{"compound": "Ag2AlGaS4", "space_group": "I-4", "method": "PBEsol", "remark": "without LO-TO splitting", "highest Γ-point phonon frequency [1/cm]": 425}
{"compound": "Hf2Se6Ti", "space_group": "R-3", "system": "biaxial ε∥ = +1.5%, (0001) plane", "method": "r2SCAN+D3(BJ)", "remark": "without LO-TO splitting", "highest Γ-point phonon frequency [1/cm]": 241}
{"compound": "Ti5Mo", "space_group": "Cmmm", "method": "HSE06", "remark": "without LO-TO splitting", "highest Γ-point phonon frequency [1/cm]": 281}
{"compound": "CuHf2Sb3", "space_group": "P-4m2", "method": "r2SCAN", "remark": "without LO-TO splitting", "highest Γ-point phonon frequency [1/cm]": 173}
{"compound": "GeNiTi", "space_group": "Pnma", "system": "biaxial ε∥ = +1.5%, (001) plane", "method": "r2SCAN", "remark": "without LO-TO splitting", "highest Γ-point phonon frequency [1/cm]": 300}
{"compound": "Al3Ga3InP4Sb3", "space_group": "Cm", "system": "biaxial ε∥ = +1.5%, (001) plane", "method": "SevenNet-0+D3(BJ) (machine-learned potential)", "remark": "without LO-TO splitting", "highest Γ-point phonon frequency [1/cm]": 411}
{"compound": "GePb2Sn", "space_group": "Pmm2", "system": "at 3 GPa", "method": "MACE-MPA-0 (machine-learned potential)", "remark": "without LO-TO splitting", "highest Γ-point phonon frequency [1/cm]": 209}
{"compound": "MoS4Ti", "space_group": "R3m", "system": "-2.4% uniaxial deformation along [1-100], cell otherwise fixed", "method": "rVV10", "remark": "without LO-TO splitting", "highest Γ-point phonon frequency [1/cm]": 431}
{"compound": "GeS2", "space_group": "Fdd2", "system": "under +4.5% shear between [001] and [010]", "method": "PBEsol", "remark": "without LO-TO splitting", "highest Γ-point phonon frequency [1/cm]": 428}
{"compound": "AsClSe", "space_group": "P3m1", "system": "at 4 GPa", "method": "HSE06+D3", "remark": "without LO-TO splitting", "highest Γ-point phonon frequency [1/cm]": 303}
{"compound": "GeSi3", "space_group": "P-3m1", "method": "LDA", "remark": "without LO-TO splitting", "highest Γ-point phonon frequency [1/cm]": 501, "experiment": "Si0.75Ge0.25 (diamond-type random alloy, Fd-3m): highest zone-centre phonon 502 cm⁻¹ (film, 300 K, Raman scattering)"}
{"compound": "Zr2WTa3", "space_group": "R-3m", "method": "PBEsol", "remark": "without LO-TO splitting", "highest Γ-point phonon frequency [1/cm]": 238}
{"compound": "GeNi5", "space_group": "Cmmm", "system": "cell parameters taken from Ni5Si", "method": "MACE-MPA-0 (machine-learned potential)", "remark": "without LO-TO splitting", "highest Γ-point phonon frequency [1/cm]": 283}
{"compound": "AsGa2In2P2Sb", "space_group": "P2", "method": "PBEsol", "remark": "without LO-TO splitting", "highest Γ-point phonon frequency [1/cm]": 310}
{"compound": "BaHfAs2O8", "space_group": "P-3", "method": "SevenNet-0 (machine-learned potential)", "remark": "without LO-TO splitting", "highest Γ-point phonon frequency [1/cm]": 917}
{"compound": "NaCdCl3", "space_group": "Pm-3m", "method": "LDA", "remark": "without LO-TO splitting", "highest Γ-point phonon frequency [1/cm]": 289}